Calculated properties

compound, symmetry, case, method, remark, result, expt.
gamma-TiCu (101) surface, -, 8.3 Å thick, PET-OMat-S (machine-learned potential), -, surface formation energy 2.1 J/m², -
AgInTe2, R3m, -, WC, -, D(E) averaged from about 0.2 eV below to about 0.2 eV above E_F 0.184 states/eV per atom; mean Fermi speed 3.246 10⁵ m/s, -
Be1 O2 Zn1 (110) surface, "I-42d, no. 122", 7.6 Å thick, HSE06@PBE, -, E_vac − E_CBM 3.3 eV, -
AlNi, -, "(110) film, about 10 Å thick, with W for the outermost Al", DFT-PBE, -, work function φ 4.7 eV, -
Al1 Nb1 Ru2, "Fm-3m, no. 225", "neutral Al vacancy, 32-atom host supercell, chemical potentials taken from the elemental phases", DFT (r2SCAN), -, formation energy 5.0 eV, -
Al1 As1 Ga1 In1 Sb2, "C222, no. 21", -, r²SCAN+D3(BJ), -, D(E) averaged from about 0.4 eV below to about 0.4 eV above E_F 0.353 states/eV per atom, -
alpha-quartz silica (0001) surface, -, 9.1 Å thick, DFT-PBEsol, -, mean NN distance 1.592 angstrom; vertical distance between the film's topmost and bottommost nuclei 8.155 angstrom; minimum nearest-neighbour distance 1.520 angstrom, -
ordered Cd0.5Hg0.5S0.5Se0.5 (11-20) surface, "P3m1, no. 156", 8.4 Å thick, hybrid DFT (HSE06), -, computed E_g 2.2 eV, -
ordered Ge0.5Si0.5O2 (100) surface, "Pmn21, no. 31", 8.3 Å thick, DFT-PBEsol, -, computed E_g 1.3 eV, -
Li1 Zn3, "P63/mmc, no. 194", "neutral Zn vacancy, 24-atom host supercell, Zn-rich regime", DFT (r2SCAN), -, formation energy 1.0 eV, -
beta-magnesium chloride, "P-3m1, no. 164", -, rev-vdW-DF2, -, bulk modulus K 23 GPa, -
Ga2AlP2As, P3m1, "(11-20) surface, 5.9 Å film", HSE06@PBE, -, computed E_g 1.1 eV, -
AgLiS, F-43m, -, LDA (VWN), -, computed E_g 0.3 eV, -
ordered Ta0.5Nb0.5C (10-10) surface, "R-3m, no. 166", 5.4 Å thick, DFT-PBE, -, D(E) averaged from about 0.2 eV below to about 0.2 eV above E_F 0.373 states/eV per atom, -
Be3 Ga1, "P-6m2, no. 187", -, DFT (r2SCAN), -, D(E) averaged from about 0.4 eV below to about 0.4 eV above E_F 0.202 states/eV per atom, -
Mo1 Ti1, "Cmmm, no. 65", -, WC, -, D(E) averaged from about 0.2 eV below to about 0.2 eV above E_F 1.137 states/eV per atom; mean Fermi speed 4.653 10⁵ m/s, -
NiPtO4, P2/m, "sheet, 1 layer", r²SCAN+rVV10, -, E_vac − E_VBM 7.7 eV, -
ordered Ge1.5SnSi0.5N4, "Pm, no. 6", -, DFT-PBE, doubtful, directionally averaged hole effective mass (harmonic mean) 5.765 mₑ, -
Ta2WSi6, C222, "(001) surface, 6.6 Å film", DFT-PBE, -, work function φ 4.1 eV, -
Mg1 N1 Se3, -, "neutral Mg vacancy in a sheet, 30-atom host supercell, chemical potentials taken from the elemental phases", DFT-PBEsol, -, formation energy 3.1 eV, -
wurtzite Si0.5Ge0.5, -, -, DFT (r2SCAN), -, volume per atom 21 Å3/atom, -
zinc metasilicate, "Imm2, no. 44", "neutral Si vacancy (site 2 of 2), 30-atom host supercell, chemical potentials taken from the elemental phases", MACE-MPA-0 (machine-learned potential), -, formation energy 11.7 eV, -
B2 RuAl, Pm-3m, "(110) surface, 4.2 Å film", DFT-PBE, -, surface formation energy 2.4 J/m², -
ordered ZnS0.4Te0.6, "R3m, no. 160", -, AM05, doubtful: it includes the strain energy of another functional's geometry, enthalpy of formation -0.5 eV/atom, -
fcc aluminum, -, -, DFT-PBE, -, D(E) averaged from about 0.2 eV below to about 0.2 eV above E_F 0.389 states/eV per atom; mean Fermi speed 14.97 10⁵ m/s, -
polar orthorhombic hafnium oxide (100) surface, "Pca21, no. 29", 10.5 Å thick, DFT-PBEsol, -, E_vac − E_VBM 3.9 eV, -
Bi2 Ca1, "Cmcm, no. 63", -, PET-OMAD-S (machine-learned potential), -, enthalpy of formation -0.6 eV/atom, -
Ag1 Al2 Ni1 Ru1, "I4mm, no. 107", -, PET-OMat-S (machine-learned potential), -, single-crystal elastic constant C44 78.20 GPa; Poisson's ratio (Hill) 0.291; aggregate compressional wave velocity V_P 5.516 km s⁻¹; transverse elastic wave velocity in the polycrystal 2.993 km s⁻¹; θ_D from elastic constants 413.2 K, -
cubic Sr2NiWO6, Fm-3m, -, DFT-PBEsol, -, volume per atom 12 Å3/atom, Sr2NiWO6 (I4/m): volume 12.22 Å³/atom (diffraction)
gold, "Im-3m, no. 229", -, optB88-vdW, -, mean Fermi speed 14.05 10⁵ m/s, -
AlIn2B3N6, Cm, -, DFT-PBEsol, -, volume per atom 11 Å3/atom, -
Ga2SeS, P3m1, "sheet, 3 layers", PBE+D3(BJ), -, mean NN distance 2.409 angstrom; out-of-plane distance between the outermost atoms 20.33 angstrom; average interlayer spacing 7.805 angstrom, -